DFT results

* InZnAg2 (space group R3m): GGA-PBEsol atomic volume 19 Å3/atom
* Hf3PtS7Te (space group R3m): HSE atomic volume 23 Å3/atom
* rhombohedral tricalcium silicate, -2.4% biaxial strain in the (10-10) plane: GGA-PBEsol atomic volume 13 Å3/atom [measured: unstrained Ca3SiO5 (R3m): volume = 13.10 Å³/atom (diffraction)]
* ZnGa7 (space group Fm-3m): HSE atomic volume 18 Å3/atom
* rutile vanadium dioxide, at 2.5 GPa: HSE atomic volume 10 Å3/atom [measured: VO2 (P42/mnm) at ambient pressure: volume = 9.77 Å³/atom (diffraction)]
* WNi3 (space group I4/mmm): r2SCAN+rVV10 atomic volume 11 Å3/atom
* Si2GeSn (space group P3m1), -3% biaxial strain in the (10-10) plane: PET-OMat-S (machine-learned potential) atomic volume 24 Å3/atom
* SnHg2CdTe4 (space group I-4): CAM-B3LYP atomic volume 38 Å3/atom
* Nb2WAl (space group P4/mmm): PET-OMAD-S (machine-learned potential) atomic volume 17 Å3/atom
* CsCl2 (space group I4/mmm), -1.5% uniaxial strain along [100]: GGA-PBEsol atomic volume 37 Å3/atom
* CaSeO4 (space group I41/amd): GGA-PBEsol atomic volume 14 Å3/atom
* iron platinum (space group Pmma): r²SCAN atomic volume 14 Å3/atom [measured: FePt (P4/mmm): volume = 13.80 Å³/atom (diffraction)]